DFT results

Crystal & Space group & System & lab value & Theory & Remark & Result \\
\hline
K2PbClF6 & No. 225 & - & - & rev-vdW-DF2 & - & mean atomic volume 21.6 Å³ per atom \\
SnGePCl & - & 2D slab & - & PBE & - & IP 5.48 eV \\
WVS4 & No. 187 & - & - & rev-vdW-DF2 & - & ρ_calc 5.736 g/cc; average nearest-neighbour interatomic distance 2.383 Å; a 3.166 Å; unit cell dimension c 12.11 Å; mean bond length between the V site and its 6 nearest neighbours 2.353 Å \\
VP2O7 & No. 4 & - & volume = 12.38 Å³/atom (diffraction) & PBE & - & mean atomic volume 13.1 Å³ per atom \\
MnFePtCo5 & Pmmm & - & - & SevenNet-0 (machine-learned potential) & - & Hill-averaged shear modulus G_H 46.49 GPa; Hill Young's modulus E_H 127.4 GPa \\
Sc2AlGa3N6 & No. 8 & 3 GPa & - & PBE & - & calculated smallest direct gap 1.773 eV \\
ScVSe2Te2 & No. 187 & +2% equibiaxial strain in (0001), other strain components zero & - & LDA & - & total magnetic moment per atom 0.13 μB/atom \\
CaMgSi2O6 diopside & - & -2% isotropic strain within the (001) plane & - & LDA & - & distance from calcium to the furthest atom in its first coordination sphere 2.575 Å; out-of-plane strain normal to (001) 0.997 % \\
ordered Sc0.5Ga0.5N & No. 123 & with the lattice vectors of ScInN2 & - & WC & doubtful & near-Fermi-level density of states (DOS, window half-width ≈ 0.2 eV) 0.068 states/eV per atom \\
Hf2ZrNbO8 & Amm2 & +1.5% uniaxial strain along [100], other dimensions held & - & PET-OMat-S (machine-learned potential) & - & strain energy 2.679 meV/atom; uniaxial tensile stress (negative in compression) 5.105 GPa \\
Ni2GeSi & Pmm2 & - & - & r2SCAN & - & near-Fermi-level density of states (DOS, window half-width ≈ 0.2 eV) 0.295 states/eV per atom; average electron speed at the Fermi level 6.037 10⁵ m/s \\
ordered Zr0.5Ti0.5O2 & No. 119 & under uniaxial strain of +3% in the [001] direction, other dimensions fixed & - & PBE & - & average nearest-neighbour interatomic distance 2.018 Å; distance from titanium to the closest atom in its first coordination shell 2.005 Å; distance from titanium to the furthest atom in its first coordination sphere 2.019 Å \\
AgAu2Sn & F-43m & - & - & LDA & - & mean atomic volume 18.0 Å³ per atom \\
Bi2RuFeO6 & No. 146 & -3% isotropic strain within the (11-20) plane & - & PBEsol & - & total magnetic moment per atom 0.38 μB/atom \\
tetragonal SnO & - & +2% isotropic strain within the (001) plane & unstrained SnO (P4/nmm): band gap = 0.7 eV (indirect, optical absorption) & PBE+D3(BJ) & - & calculated band gap E_g 0.28 eV \\
TiHfCN & No. 123 & +0.75% isotropic strain within the (001) plane & - & PBE & without LO-TO splitting & highest Γ-point phonon frequency 631 cm⁻¹ \\
In2GaYN4 & No. 6 & 6 GPa & - & PBEsol & - & mean atomic volume 14.3 Å³ per atom \\
6R-PbI2 & R-3m & - & PbI2 (P-3m1): band gap = 2.55 eV (a direct gap, at about 4 K, from the exciton series) & GW (G0W0 from PBEsol) & - & calculated smallest direct gap 3.093 eV \\
WZrS3Te & P-6m2 & on the lattice of WMoS3Te & - & PBE+D3(BJ) & doubtful & near-Fermi-level density of states (DOS, window half-width ≈ 0.4 eV) 0.319 states/eV per atom \\
WS2 & No. 194 & -1.5% isotropic strain within the (0001) plane & - & PET-MAD-S 1.6+D3(BJ) (machine-learned potential) & - & strain energy 8.376 meV/atom; mean in-plane normal stress in the tension-positive convention -5.042 GPa \\
PbO & - & sheet & - & r2SCAN & - & electron affinity 2.20 eV \\
Ti4B3C & No. 6 & +2.4% isotropic strain within the (001) plane & - & PET-OMAD-S (machine-learned potential) & - & strain energy 16.69 meV/atom; mean in-plane normal stress in the tension-positive convention 10.68 GPa \\
Cr3NiSb4 & P-3m1 & - & - & LAK & - & total magnetic moment per atom 1.30 μB/atom \\
α-MoCl3 & No. 12 & -1.2% isotropic strain within the (001) plane & - & rVV10 & - & maximum local spin moment 1.222 Bohr magnetons; strain energy 1.892 meV/atom; mean in-plane normal stress in the tension-positive convention -1.143 GPa \\